Calculations on TaNbN (space group Cm) (-0.8% biaxial strain in the (001) plane) with DFT (LDA) yield a density of states within about 0.2 eV of the Fermi level of 0.366 states/eV per atom.

With WC, we obtain for Si2CGe (space group R3m) a density of states within about 0.2 eV of the Fermi level of 0.221 states/eV per atom and a mean Fermi velocity of 7.676 10⁵ m/s.

With DFT-PBE, we obtain for PbCdLi2 (space group Fm-3m) a density of states within about 0.2 eV of the Fermi level of 0.324 states/eV per atom.

With DFT-r2SCAN, we obtain for Pb3Si (space group P3m1) a density of states within about 0.2 eV of the Fermi level of 0.317 states/eV per atom.

With DFT-r2SCAN, we obtain for Cd2NF (space group P-3m1) a density of states within about 0.2 eV of the Fermi level of 0.179 states/eV per atom and a mean Fermi velocity of 2.080 10⁵ m/s.

Calculations on an atomically thin sheet of SnNbS4 (uniaxial ΔL/L0 = +0.75% along the in-plane direction orthogonal to a shortest lattice vector) with DFT-PBE yield a density of states within about 0.2 eV of the Fermi level of 0.454 states/eV per atom.

With DFT (LDA), we obtain for YHF (space group F-43m) (at 8 GPa) a density of states within about 0.2 eV of the Fermi level of 0.360 states/eV per atom and a mean Fermi velocity of 4.870 10⁵ m/s.

Calculations on GaAlNAs (space group Pmm2) with BLYP yield a density of states within about 0.2 eV of the Fermi level of 0.142 states/eV per atom.

With DFT (LDA), we obtain for Mo2W2Nb3 (space group Fmm2) (under biaxial strain of +1.5% in the (001) plane) a density of states within about 0.2 eV of the Fermi level of 0.663 states/eV per atom.

With DFT (LDA), we obtain for Si4Ge3C (space group P-43m) a density of states within about 0.2 eV of the Fermi level of 0.062 states/eV per atom.

As measured, Co (cubic close-packed (fcc), nanocrystalline, Fm-3m) has an ordered moment of 1.8 μB (film, 21.6 nm, for Co, 300 K, SQUID magnetometry). Calculations on fcc cobalt with DFT-r2SCAN yield a density of states within about 0.2 eV of the Fermi level of 0.690 states/eV per atom, a mean Fermi velocity of 5.274 10⁵ m/s, a spin polarisation near the Fermi level of -64.30 % and a largest spin moment on one atom of 1.935 μB.

With DFT-PBEsol, we obtain for MoTiN (space group I41md) (-2.4% uniaxial deformation along [100]) a density of states within about 0.2 eV of the Fermi level of 0.790 states/eV per atom, an energy relative to the unstrained cell of 6.567 meV/atom and a uniaxial stress, positive in tension of -7.475 GPa.

With PW91, we obtain for SnIn5 (space group R32) a density of states within about 0.2 eV of the Fermi level of 0.476 states/eV per atom.

With PBE+D3(BJ), we obtain for ordered Zr0.5Ti0.5Se2 (space group P2/m) (under biaxial strain of +0.5% in the (100) plane) a density of states within about 0.2 eV of the Fermi level of 0.207 states/eV per atom, an energy relative to the unstrained cell of 0.355 meV/atom and a mean in-plane stress, positive in tension of 0.630 GPa.

With DFT-r2SCAN, we obtain for AgTe2Se (space group I4/mmm) (-3% uniaxial deformation along [001]) a density of states within about 0.2 eV of the Fermi level of 0.499 states/eV per atom, a mean Fermi velocity of 7.515 10⁵ m/s and a uniaxial stress, positive in tension of -2.088 GPa.

With vdW-DF-cx, we obtain for HfWMo2N4 (space group P2/m) a density of states within about 0.2 eV of the Fermi level of 0.443 states/eV per atom.

Calculations on PbSiCSn (space group R3m) with rev-vdW-DF2 yield a density of states within about 0.2 eV of the Fermi level of 0.376 states/eV per atom and a mean Fermi velocity of 7.980 10⁵ m/s.

With DFT-PBEsol, we obtain for NbZn2 (space group Fd-3m) (remark: doubtful) a density of states within about 0.2 eV of the Fermi level of 0.354 states/eV per atom.

Calculations on InMo6As (space group Pm-3) with revTPSS yield a density of states within about 0.2 eV of the Fermi level of 0.520 states/eV per atom.

With DFT-PBE, we obtain for an atomically thin sheet of VTiO4 (uniaxial ΔL/L0 = +0.75% along the in-plane direction orthogonal to a shortest lattice vector) a density of states within about 0.2 eV of the Fermi level of 0.562 states/eV per atom, a spin polarisation near the Fermi level of 100 %, a largest spin moment on one atom of 0.972 μB, an energy relative to the unstrained cell of 0.319 meV/atom and a uniaxial stress, positive in tension of 0.925 N/m.

Calculations on Fe2CoNi (space group P4/mmm) (-1% biaxial strain in the (001) plane) with DFT-PBE yield a density of states within about 0.2 eV of the Fermi level of 1.210 states/eV per atom, a spin polarisation near the Fermi level of -73.63 %, a largest spin moment on one atom of 2.813 μB and an energy relative to the unstrained cell of 0.765 meV/atom.

Calculations on TaNbN2 (space group P-6m2) (-1.5% biaxial strain in the (0001) plane) with LDA (VWN) yield a density of states within about 0.2 eV of the Fermi level of 0.180 states/eV per atom and a mean Fermi velocity of 4.346 10⁵ m/s.

With DFT-PBE, we obtain for CrWSb2 (space group P-6m2) (remark: not the ground state) a density of states within about 0.2 eV of the Fermi level of 0.646 states/eV per atom, a mean Fermi velocity of 2.884 10⁵ m/s, a spin polarisation near the Fermi level of -7.11 % and a largest spin moment on one atom of 2.828 μB.

Calculations on MoNbN2 (space group P-6m2) with revPBE yield a density of states within about 0.2 eV of the Fermi level of 0.473 states/eV per atom and a mean Fermi velocity of 3.826 10⁵ m/s.

Calculations on Pt6FeMn (space group P4/mmm) with DFT-PBEsol yield a density of states within about 0.2 eV of the Fermi level of 0.841 states/eV per atom, a spin polarisation near the Fermi level of -0.43 % and a largest spin moment on one atom of 3.735 μB.

Calculations on Pt2Mo-type Ni2Mo (under biaxial strain of +2% in the (001) plane) with DFT (LDA) yield a density of states within about 0.2 eV of the Fermi level of 0.722 states/eV per atom and a mean Fermi velocity of 3.928 10⁵ m/s.

With DFT-PBE, we obtain for Hf2ZrTiN4 (space group Cmmm) a density of states within about 0.2 eV of the Fermi level of 0.369 states/eV per atom.

With DFT-PBE, we obtain for a sheet of SnNb2Se6 (remark: doubtful) a density of states within about 0.2 eV of the Fermi level of 0.317 states/eV per atom.

With DFT-PBEsol, we obtain for CoRu (space group P3m1) (biaxially strained by +2% in the (0001) plane, cell otherwise fixed) a density of states within about 0.2 eV of the Fermi level of 1.107 states/eV per atom, a spin polarisation near the Fermi level of -4.09 %, a largest spin moment on one atom of 1.498 μB, an energy relative to the unstrained cell of 19.47 meV/atom and a mean in-plane stress, positive in tension of 12.31 GPa.

With DFT-PBEsol, we obtain for an atomically thin sheet of titanium trifluoride a density of states within about 0.2 eV of the Fermi level of 1.019 states/eV per atom, a spin polarisation near the Fermi level of 100 % and a largest spin moment on one atom of 0.815 μB.

With WC, we obtain for L12 trititanium aluminide a density of states within about 0.2 eV of the Fermi level of 0.942 states/eV per atom and a mean Fermi velocity of 2.372 10⁵ m/s.

With DFT-r2SCAN, we obtain for CoPdSi4 (space group R-3m) (under an applied pressure of 1.5 GPa) a density of states within about 0.2 eV of the Fermi level of 0.172 states/eV per atom.